Calculated properties

* tetragonal KLaMn<sub>2</sub>Ge<sub>2</sub> in #129: r2SCAN magnetization M 0.00 μB/atom
* Lu2Se3 in Pnma: HSE06 computed minimum direct energy gap 1.45 eV
* tetragonal Cu<sub>2</sub>AlBS<sub>4</sub> in #121: HSE06 computed E<sub>gap</sub> 2.57 eV
* tetragonal Ag<sub>2</sub>MnSnSe<sub>4</sub> in #82: r2SCAN magnetization M 0.00 μB/atom
* Si3O4F4 in I4/mcm: r2SCAN computed E<sub>gap</sub> 7.00 eV
* orthorhombic KNaAu<sub>2</sub>O<sub>4</sub> in #38: r2SCAN+rVV10 volume 14.4 Å³/atom
* tetragonal BeSO<sub>4</sub> in #82: HSE06 magnetization M 0.00 μB/atom
* Gd2Ir11B7 in Pm: r2SCAN volume 12.8 Å³/atom
* cubic SiF<sub>4</sub> in #217: r2SCAN computed minimum direct energy gap 9.53 eV
* K2Li4Te3 in I4/mmm: r2SCAN shear elastic modulus 15 GPa, elastic modulus (E) 37 GPa
* tetragonal Ra<sub>2</sub>CuWO<sub>6</sub> in #139: r2SCAN volume 14.2 Å³/atom
* orthorhombic LiAl(CN<sub>2</sub>)<sub>2</sub> in #58: HSE06 computed E<sub>gap</sub> 4.46 eV
* tetragonal NiFeO(AsO<sub>4</sub>) in #91: r2SCAN+U decomposition energy (negative if stable) 32 meV atom⁻¹
* hexagonal MnRuSi in #189: r2SCAN ΔH<sub>f</sub> -0.56 eV atom⁻¹
* defect chalcopyrite CdIn<sub>2</sub>Te<sub>4</sub> in #82: DD-r2SCANH with spin-orbit coupling computed E<sub>gap</sub> 1.61 eV [lab value: band gap = 1.15 eV (293 K, indirect, unpolarized, optical absorption)]
* Co3H in Immm: r2SCAN ΔH<sub>f</sub> 0.09 eV atom⁻¹
* tetragonal TlCrF<sub>3</sub> in #140: r2SCAN+U volume 15.4 Å³/atom
* orthorhombic Zr<sub>2</sub>V<sub>2</sub>MnAl in #63: r2SCAN largest atomic magnetic moment 3.05 μ_B, spontaneous magnetization 0.00 T, spin polarization ratio at the Fermi energy (absolute value) 0.0 %
* KEuO2 in I-42d: the free ion's multiplets effective magnetic moment of the free f ion at 300 K 3.1 μ_B
* tetragonal Zr<sub>3</sub>Cr<sub>4</sub>Ge<sub>4</sub> in #139: r2SCAN ΔH<sub>f</sub> -0.48 eV atom⁻¹
* triclinic Fe<sub>3</sub>Cr<sub>7</sub>O<sub>16</sub> in #1: r2SCAN+U ΔH<sub>f</sub> -2.08 eV atom⁻¹
* CsAgCl3 in I4/mmm: r2SCAN volume 27.8 Å³/atom [lab value: volume = 28.23 Å³/atom (diffraction)]
* hexagonal ScMnSi in #189, nonmagnetic calculation: r2SCAN ΔH<sub>f</sub> -0.37 eV atom⁻¹
* LaThPS3 in P21/m: r2SCAN volume 22.4 Å³/atom